First-principles data

Compound  Symmetry  System  Theory  Result  lab value
RhAgCu6  Pmm2  -  PBEsol  volume 12.4 Å³ per atom  -
MgCo3V4O12  Im-3  -  r2SCAN  volume 9.7 Å³ per atom  -
LaFeO3  R-3c  magnetic moments in a 90° spiral  HSE06  largest spin moment on one atom 3.928 μB  LaFeO3 (orthorhombic perovskite, Pnma): ordered moment = 4.6 μB (for Fe)
Nb2Co2GaBi  I-42d  -  PBEsol  hole mass (harmonic mean over directions) 0.681 m_e  -
brannerite-type ZnV2O6  C2/m  -  r2SCAN0  calculated band gap 4.60 eV  band gap = 2.09 eV (powder, diffuse reflectance)
Sr2CoN2O8  C2/m  P = 4 GPa  LDA+U  net moment 0.23 μB per atom  -
HfTa  Pm-3m  (001) in-plane biaxial strain of -2.25%  LDA  volume 18.6 Å³ per atom  -
MnIr3Al2  P-3m1  at 15 GPa  PBEsol  net moment 0.67 μB per atom  -